Computed values

| crystal | symmetry | case | theory | result | experiment |
|---|---|---|---|---|---|
| NbMoPd2Si2 | Pmn21 | - | PBE | a 3.718 angstrom; b-axis length 6.452 angstrom; length of lattice vector c 7.483 angstrom | - |
| hafnium niobium nitride HfNbN2 | P3m1 | - | PBEsol | a 3.021 angstrom; length of lattice vector c 5.494 angstrom | - |
| Mo2W2SeTe7 | Pm | - | rev-vdW-DF2 | a 6.067 angstrom; b-axis length 3.505 angstrom; length of lattice vector c 14.02 angstrom; mass density 8.535 g/cm³; mean nearest-neighbour distance 2.686 angstrom; lattice parameter β (conventional cell) 90.03 ° | - |
| LiPt2Sn intermetallic | P63/mmc | - | PBE | a 4.511 angstrom; length of lattice vector c 8.202 angstrom | - |
| SiC | Imm2 | Ga substituting for Si (site 2 of 3), 1 in 15 | PBE | a 3.117 angstrom; b-axis length 15.29 angstrom; length of lattice vector c 4.656 angstrom; relative change in mean atomic volume 0.711 % | - |
| BiBr3 | C2/m | Sn substituting for Bi, 1 in 8 | r²SCAN+D3(BJ) | a 7.132 angstrom; b-axis length 12.35 angstrom; length of lattice vector c 6.845 angstrom; mean dopant-site bond length (CN = 6) 2.792 angstrom; relative change in mean atomic volume -0.875 % | - |
| tantalum tungsten carbide TaW2C3 | P-6m2 | - | PBEsol | a 2.934 angstrom; length of lattice vector c 8.529 angstrom; mass density 15.27 g/cm³; mean nearest-neighbour distance 2.194 angstrom; shortest interatomic contact 2.175 angstrom | - |
| ThCr2Si2-type Co2LaP2 | - | - | PBEsol | a 3.671 angstrom; length of lattice vector c 11.40 angstrom | a = 3.814, c = 11.041 Å (tetragonal layered ThCr2Si2-type, powder, diffraction) |
| B27 TiSi | - | Hf_Ti, 1 in 16 | PBE | a 6.565 angstrom; b-axis length 3.653 angstrom; length of lattice vector c 5.027 angstrom; mean dopant-site bond length (CN = 7) 2.686 angstrom; relative change in mean atomic volume 1.065 % | - |
| IrRhAl4 intermetallic | I4/mmm | - | PBE | a 6.053 angstrom; length of lattice vector c 5.630 angstrom | - |
| WMo5 | P2/m | Ta substituting for W, 25% Ta | PBEsol | a 2.721 angstrom; b-axis length 4.437 angstrom; length of lattice vector c 7.677 angstrom; mean dopant-site bond length (CN = 8) 2.736 angstrom; relative change in mean atomic volume 0.344 % | - |
| titanium chromium nitride Ti2CrN3 | P-3m1 | - | PBEsol | a 2.970 angstrom; length of lattice vector c 7.057 angstrom; mass density 5.847 g/cm³; mean nearest-neighbour distance 2.069 angstrom; shortest interatomic contact 2.043 angstrom | - |
| indium gallium sulfide InGaS3 | R32 | Ge_Ga, 12.5% Ge | PBEsol | a 6.383 angstrom; length of lattice vector c 17.11 angstrom; mean dopant-site bond length (CN = 6) 2.523 angstrom; relative change in mean atomic volume 0.766 % | - |
| NaHTeO4 | P21/c | Hg substituting for Na, 1 in 4 | PBE | a 5.616 angstrom; b-axis length 8.397 angstrom; length of lattice vector c 9.453 angstrom; mean dopant-site bond length (CN = 6) 2.463 angstrom; relative change in mean atomic volume 0.865 % | - |
| rocksalt SnS | - | - | PBEsol | a 5.738 angstrom; mass density 5.301 g/cm³; mean nearest-neighbour distance 2.869 angstrom; mean bond length at the Sn site for 6-fold coordination 2.869 angstrom | a = 5.8 Å (NaCl type, 298 K); SnS (orthorhombic, Pnma): density 5.22 g/cm³ (298 K) |
| titanium molybdenum carbide TiMoC | P3m1 | N_C, 1 in 9 | PBE | a 3.015 angstrom; length of lattice vector c 4.808 angstrom; mean dopant-site bond length (CN = 6) 2.112 angstrom; relative change in mean atomic volume -0.305 % | - |